Calculated properties

TaMo (R-3m) by MACE-MPA-0 (machine-learned potential) -> volume 17 Å³ per atom
NiNb2S5 (Cmcm, #63), (010) biaxial strain, ε = -2.25% by PBE+D3(BJ) -> volume 18 Å³ per atom
Hf8C3N3 (C2/m), +1% biaxial strain in the (001) plane by PET-OMAD-S (machine-learned potential) -> volume 14 Å³ per atom
CoNi2Si6 (Immm) by r²SCAN -> volume 13 Å³ per atom
Sc2Ru3Co3C2 (P-4m2, #115) by revPBE -> volume 13 Å³ per atom
Pb2FeNbO6 (Fm-3m), no spin by PBE -> volume 12 Å³ per atom
cuprite-type Ag2O (Pn-3m), at 2 GPa by PBE+D3(BJ) -> volume 17 Å³ per atom [observed: Ag2O (Pn-3m) at ambient pressure: volume = 17.50 Å³/atom (diffraction)]
TaGe2 (I4/mmm), at 9 GPa by PBEsol -> volume 16 Å³ per atom [observed: TaGe2 (P6222) at ambient pressure: volume = 15.79 Å³/atom (diffraction)]
VN (Fm-3m, #225) by r2SCAN+rVV10 -> volume 9 Å³ per atom [observed: volume = 8.82 Å³/atom (293 K, diffraction)]
SrPb3 (Pm-3m, #221), (001) biaxial strain, ε = -1% by PBEsol -> volume 30 Å³ per atom [observed: unstrained SrPb3 (P4/mmm): volume = 30.84 Å³/atom (diffraction)]
α-CsPbI3 (Pm-3m, #221) by revPBE -> volume 55 Å³ per atom [observed: CsPbI3 (Pnma): volume = 47.46 Å³/atom (295 K, diffraction)]
AgCuAu (I4mm, #107), at 16 GPa by LDA -> volume 14 Å³ per atom
SnZnO2 (P3m1) by MACE-MPA-0 (machine-learned potential) (remark: doubtful: it relaxed to a cell whose proportions differ from the given one's by over 8%) -> volume 17 Å³ per atom
Bi2TiWO8 (C2), +2.4% uniaxial strain along [010] by PET-OMat-S+D3(BJ) (machine-learned potential) -> volume 13 Å³ per atom
LiAgF2 (Cm), -1.6% uniaxial strain along [100] by PET-MAD-S 1.6 (machine-learned potential) -> volume 12 Å³ per atom
In2Ga2N3As (Cm, #8) by LDA -> volume 16 Å³ per atom